Simulation summary

Experimentally, O5S2Sm2Ti2 (I4/mmm) has a volume of 15.22 Å³/atom (diffraction). According to DFT (r2SCAN), O₅S₂Sm₂Ti₂ (space group I4/mmm, #139) has a volume of 15.3 Å³ per atom.
Experiment gives AgIO3 (Pca21) a volume of 15.94 Å³/atom (diffraction). At the PBE+D3 level, AgIO3 (space group Pca21) shows a volume of 15.5 Å³ per atom.
In the lab, In3Yb (Pm-3m) shows a volume of 24.51 Å³/atom (diffraction). At the revPBE+D3 level, AuCu3-type In₃Yb shows a volume of 23.8 Å³ per atom.
When HgIn2Se4 (I-4) is measured, the volume is 28.00 Å³/atom (diffraction). According to optB88-vdW, HgIn2Se4 (space group I-4) has a volume of 29.5 Å³ per atom.
In experiments on Li2WO3(TeO3) (P21/c), the volume is 12.21 Å³/atom (293 K, diffraction). According to r2SCAN+rVV10, Li2WO3(TeO3) (space group P21/c) has a volume of 11.9 Å³ per atom.
In experiments on AgAlS2 (I-42d), the volume is 20.80 Å³/atom (diffraction). According to DFT (r2SCAN), chalcopyrite AgAlS2 (space group I-42d) has a volume of 21.2 Å³ per atom.
Measurements on O4PYb (I41/amd) find a volume of 11.52 Å³/atom (diffraction). According to optB86b-vdW, zircon-type O₄PYb has a volume of 11.8 Å³ per atom.
In the lab, B3Ca5FO9 (Cm) shows a volume of 12.59 Å³/atom (diffraction). According to vdW-DF3-opt2, B₃Ca₅FO₉ (space group Cm, #8) has a volume of 12.5 Å³ per atom.
According to rev-vdW-DF2, As₂In₂Sr (space group P6₃/mmc, #194) has a volume of 28.6 Å³ per atom.
When AsNaSe2 (Pbca) is measured, the volume is 26.13 Å³/atom (diffraction). At the vdW-DF3-opt2 level, δ-AsNaSe₂ shows a volume of 25.7 Å³ per atom.
As measured, Zr2Co (I4/mcm) has a volume of 18.62 Å³/atom (diffraction). At the MACE-MPA-0 (a learned potential that was trained on PBE), at its own relaxed structure and not DFT's level, Zr2Co (space group I4/mcm) shows a volume of 18.5 Å³ per atom.
In the lab, O3Sc2 (Ia-3) shows a volume of 11.96 Å³/atom (diffraction). According to optB88-vdW, cubic O₃Sc₂ has a volume of 12.0 Å³ per atom.
In experiments on O8P2Sr3 (R-3m), the volume is 12.76 Å³/atom (diffraction). According to HSEsol, α-O₈P₂Sr₃ (space group R3̄m, #166) has a volume of 12.4 Å³ per atom.
Experimentally, O4SSr (Pnma) has a volume of 12.83 Å³/atom (diffraction). At the vdW-DF-cx level, barite-type O₄SSr shows a volume of 12.8 Å³ per atom.
In experiments on NTa (P6/mmm), the volume is 11.28 Å³/atom (diffraction). At the SCAN level, cubic NTa shows a volume of 10.5 Å³ per atom.
In experiments on BBe2 (Fm-3m), the volume is 8.49 Å³/atom (diffraction). According to AM05, antifluorite BBe₂ (space group Fm3̄m, #225) has a volume of 7.9 Å³ per atom.
Experiment gives RuTi (Pm-3m) a volume of 14.47 Å³/atom (diffraction). According to MACE-MPA-0 (a learned potential that was trained on PBE), at its own relaxed structure and not DFT's, B2 RuTi (space group Pm3̄m, #221) has a volume of 14.6 Å³ per atom.
At the DFT (PBEsol) level, rock salt SrTe shows a volume of 36.1 Å³ per atom.
Experimentally, LiZnPO4 (Cc) has a volume of 12.02 Å³/atom (diffraction). According to r2SCAN+D3, LiZnPO4 (space group Cc) has a volume of 11.7 Å³ per atom.
In experiments on InNbO4 (P2/c), the volume is 11.96 Å³/atom (diffraction). According to SCAN, wolframite InNbO₄ has a volume of 12.0 Å³ per atom.
When Re (P63/mmc) is measured, the volume is 14.71 Å³/atom (diffraction). At the vdW-DF3-opt2 level, hcp Re shows a volume of 14.8 Å³ per atom.
Experimentally, ISbSe (Pnma) has a volume of 31.15 Å³/atom (diffraction). According to DFT (r2SCAN), ISbSe (space group Pnma, #62) has a volume of 33.9 Å³ per atom.
Measurements on InNaSe2 (R-3m) find a volume of 23.79 Å³/atom (diffraction). According to rVV10, InNaSe₂ (space group R3̄m, #166) has a volume of 25.0 Å³ per atom.
Experiment gives CaF2 (Fm-3m) a volume of 13.59 Å³/atom (diffraction). At the PET-OMat (a learned potential that was trained on PBE), at its own relaxed structure and not DFT's level, CaF₂ (space group Fm3̄m, #225) shows a volume of 14.0 Å³ per atom.